Computed values

Compound  Symmetry  System  Method  Remark  Calculated bandgap [eV]  experiment
LiSrSb  P-6m2  -  QSGW  -  1.3  -
Ag4CuAl5  P4/mmm  on the lattice of Ru4CuAl5  DFT-r2SCAN  -  0.0  -
Li2SrCaAs2  P-3m1  -  PBE0  -  2.4  -
intermetallic TaAu  P4/nmm  -  SCAN  -  0.0  -
SnSi3  Pmmn  -  DFT-PBEsol  -  0.2  -
Fe6In5Pb  Immm  -  DFT-r2SCAN  -  0.0  -
calcium iridium rhodium nitride (Ca₂IrRhN₂)  Pmmm  -  rMS-RPBEl  -  0.0  -
potassium sodium titanium fluoride (KNaTiF₆)  P312  -  DFT-HSE06  -  7.4  -
CdZn4Se5  R3m  -2.25% biaxial strain in the (0001) plane  DFT-PBEsol  -  0.7  Cd0.2Zn0.8Se (alloy, zincblende, F-43m): band gap = 2.37 eV (film, 300 K, spectroscopic ellipsometry)
Sr2FeAuP2  P-6m2  -  HISS  not the ground state; doubtful: the run may have ended in a false, metastable or unconverged electronic or spin state  0.0  -
potassium nickel selenide (KNi₂Se₂)  I4/mmm  under an applied pressure of 12 GPa  DFT-r2SCAN  -  0.0  KNi2Se2 (I4/mmm) at ambient pressure: band gap = 0 eV (a metal, no gap)
AuNCO  Cmcm  using the AgNCO cell parameters  HSE06+D3(BJ)  -  1.9  -
ZrPt2Ag  I4/mmm  -  HSEsol  -  0.0  -
In2GaP3  I-4m2  -  PBEsol0  -  2.1  -
cesium gold arsenide (Cs₂AuAs)  Cmcm  under an applied pressure of 4 GPa  HISS+SOC  -  1.3  -
yttrium scandium vanadium oxide (YScV₂O₈)  I4̄  +0.75% isotropic strain within the (001) plane  DD-r²SCANH  -  4.6  -
HfSe₂I₂  C2/m  -  rVV10  -  1.1  -
SiSn  P63mc  -2% biaxial strain in the (0001) plane  r²SCANh  -  1.0  -
intermetallic CaPdCu₂  R3m  -  r²SCAN+rVV10  -  0.0  -
Ti4Ta4SiGe3  Amm2  -1.2% biaxial strain in the (100) plane  HSE03  -  0.0  -
ordered WSe₁.₂₅Te₀.₇₅  P3m1  uniaxial ε_[11̄00] = +3%, ε⊥ = 0  DFT-HSE06  -  0.6  -
Pb₂MgSSe₂  Imm2  -  HISS  -  1.2  -
calcium mercury oxide (Ca₄HgO₅)  I4/m  -  BLYP  -  1.2  -
orthorhombic LaGaO3  Pnma  +1.5% shear strain between [001] and [010]  DFT-PBEsol  -  3.7  unstrained LaGaO3 (Pnma): band gap = 4.4 eV
HgCd5S4Te2  R3  -  HISS  -  1.5  -
InGa2P2As  I-4m2  at 0.5 GPa  GW (G0W0@r²SCAN)  -  1.7  -
intermetallic LaMnPb  P4/nmm  -  PBEsol+DMFT  not the ground state  0.0  -
VWS2Te2  P3m1  on the lattice of NbWS2Te2  r²SCAN+rVV10  -  0.0  -
gallium aluminum phosphide (GaAl₂P₃)  I4̄m2  +1.2% uniaxial deformation along [001]  DFT-HSE06  -  2.2  -
rubidium barium tantalum oxide (RbBa₂TaO₅)  Immm  -  evGW0@r²SCAN  -  4.8  -
palladium cadmium phosphide (Pd₅CdP)  P4/mmm  using the Pd₅GaP cell parameters  optB88-vdW  -  0.0  -
B₇N₆P  R3m  -  mBEEF  -  0.0  -